First-principles data

When Zr2HfC3 (I4/mmm) is calculated with PET-OMAD-S (machine-learned potential) (remark: without LO-TO splitting), the highest optical phonon frequency at Γ is 598 cm⁻¹. We ran GGA-PBEsol on Ga1 In2 N3 (I4̄m2) (remark: without LO-TO splitting) and found that its highest optical phonon frequency at Γ is 607 cm⁻¹. When ordered Zr₀.₅Ti₀.₅N (P6̄m2) is calculated with r²SCAN (remark: without LO-TO splitting), the highest optical phonon frequency at Γ is 665 cm⁻¹. When hexagonal titanium diboride is calculated with PET-OMAD-S (machine-learned potential) (remark: without LO-TO splitting), the highest optical phonon frequency at Γ is 886 cm⁻¹. When cadmium dolomite (Cd₀.₅Mg₀.₅CO₃) is calculated with PET-OMAD-S (machine-learned potential) (remark: without LO-TO splitting), the highest optical phonon frequency at Γ is 1404 cm⁻¹. We ran PET-OMAD-S (machine-learned potential) on In2 Mg3 (R3̄m) (remark: without LO-TO splitting) and found that its highest optical phonon frequency at Γ is 217 cm⁻¹. When Cu1 Ru1 Ta2 (I4/mmm) is calculated with GGA-PBEsol (remark: without LO-TO splitting), the highest optical phonon frequency at Γ is 223 cm⁻¹. We ran GGA-PBEsol on zinc-blende GaP (F-43m) (at 2 GPa) (remark: without LO-TO splitting) and found that its highest optical phonon frequency at Γ is 367 cm⁻¹. When GaP (zinc blende, F-43m) at ambient pressure is measured, the highest zone-centre phonon is 367 cm⁻¹ (Raman spectroscopy). We ran PET-OMAD-S (machine-learned potential) on rock salt zirconium(IV) carbide (Fm3̄m) (-1.5% biaxial strain parallel to (001)) (remark: without LO-TO splitting) and found that its highest optical phonon frequency at Γ is 451 cm⁻¹. Measurements on unstrained ZrC (Fm-3m) find a zone-centre TO phonon of 13 THz (zone-centre optical mode, TO and LO not distinguished). We ran r²SCAN on Au1 Cu2 In1 (P3m1) (remark: without LO-TO splitting) and found that its highest optical phonon frequency at Γ is 219 cm⁻¹. When hcp yttrium (P6₃/mmc) is calculated with LDA (remark: without LO-TO splitting), the highest optical phonon frequency at Γ is 148 cm⁻¹. When cobalt monoboride (Pm3̄m) is calculated with RPBE (remark: without LO-TO splitting), the highest optical phonon frequency at Γ is 334 cm⁻¹. When alpha-trimagnesium diantimonide (uniaxial [112̄0] strain of -1%) is calculated with PET-MAD-S 1.6+D3(BJ) (machine-learned potential) (remark: without LO-TO splitting), the highest optical phonon frequency at Γ is 255 cm⁻¹. We ran GGA-PBEsol on niobium(II) oxide (Pm3̄m) (under 1.5 GPa) (remark: without LO-TO splitting) and found that its highest optical phonon frequency at Γ is 517 cm⁻¹. We ran GGA-PBEsol on 3R-copper aluminum dioxide (uniaxial [112̄0] strain of -0.75%) (remark: without LO-TO splitting) and found that its highest optical phonon frequency at Γ is 755 cm⁻¹. Measurements on unstrained CuAlO2 (delafossite 3R, R-3m) find a highest zone-centre phonon of 773 cm⁻¹ (powder, 300 K, Raman spectroscopy). When Cd1 F6 Pd1 (R3̄) is calculated with PET-OMAD-S (machine-learned potential) (remark: without LO-TO splitting), the highest optical phonon frequency at Γ is 575 cm⁻¹. When TaVN2 (P-6m2) is calculated with GGA-PBEsol (remark: without LO-TO splitting), the highest optical phonon frequency at Γ is 652 cm⁻¹. When CaZnSbF (P4/nmm) is calculated with GGA-PBEsol (remark: without LO-TO splitting), the highest optical phonon frequency at Γ is 267 cm⁻¹. We ran PET-OMAD-S (machine-learned potential) on disodium telluride (Fm3̄m) (remark: without LO-TO splitting) and found that its highest optical phonon frequency at Γ is 153 cm⁻¹. When zinc blende gallium mononitride (F4̄3m) is calculated with GGA-PBEsol (remark: without LO-TO splitting), the highest optical phonon frequency at Γ is 534 cm⁻¹. In experiments on it, the highest zone-centre phonon is 552 cm⁻¹. When lutetium oxide fluoride (R3̄m) is calculated with GGA-PBEsol (remark: without LO-TO splitting), the highest optical phonon frequency at Γ is 488 cm⁻¹. We ran GGA-PBEsol on potassium lanthanum sulfide (R3̄m) (under 4.5 GPa) (remark: without LO-TO splitting) and found that its highest optical phonon frequency at Γ is 258 cm⁻¹. When beryllium telluride (F4̄3m) (+0.75% biaxial strain parallel to (001)) is calculated with GGA-PBEsol (remark: without LO-TO splitting), the highest optical phonon frequency at Γ is 466 cm⁻¹. Experimentally, BeTe (F-43m) has a highest zone-centre phonon of 461 cm⁻¹ (film, Raman scattering). When Al2 Ta1 Ti1 (P4/mmm) is calculated with PET-MAD-S 1.6 (machine-learned potential) (remark: without LO-TO splitting), the highest optical phonon frequency at Γ is 312 cm⁻¹. We ran PBEsol+D3 on beta-silver monoiodide (under 1 GPa) (remark: without LO-TO splitting) and found that its highest optical phonon frequency at Γ is 149 cm⁻¹. Experiment gives AgI (P63mc) a highest zone-centre phonon of 112 cm⁻¹ (nanostructure, Raman scattering). When Au1 Sc1 Sn1 (P6₃/mmc) is calculated with MACE-MPA-0 (machine-learned potential) (remark: without LO-TO splitting), the highest optical phonon frequency at Γ is 197 cm⁻¹. When red copper oxide (Pn3̄m) (under 8 GPa) is calculated with GGA-PBEsol (remark: without LO-TO splitting), the highest optical phonon frequency at Γ is 714 cm⁻¹. Experiment gives Cu2O (Pn-3m) at ambient pressure a highest zone-centre phonon of 79 meV (Γ4- (Γ15-) mode). When Ag1 Al1 Rh1 Ru1 (F4̄3m) is calculated with MACE-MPA-0 (machine-learned potential) (remark: without LO-TO splitting), the highest optical phonon frequency at Γ is 233 cm⁻¹. When Al1 Cu1 Rh1 Ti1 (P4mm) is calculated with MACE-MPA-0 (machine-learned potential) (remark: without LO-TO splitting), the highest optical phonon frequency at Γ is 282 cm⁻¹. We ran SevenNet-l3i5 (machine-learned potential) on NiAs-type nickel monoantimonide (uniaxial [0001] strain of +1.5%) (remark: without LO-TO splitting) and found that its highest optical phonon frequency at Γ is 220 cm⁻¹. We ran GGA-PBEsol on hexagonal vanadium disilicide (remark: without LO-TO splitting) and found that its highest optical phonon frequency at Γ is 426 cm⁻¹. When α-Ti (P63/mmc) (-1.6% biaxial strain in the (0001) plane) is calculated with PET-MAD-S 1.6 (machine-learned potential) (remark: without LO-TO splitting), the highest optical phonon frequency at Γ is 186 cm⁻¹.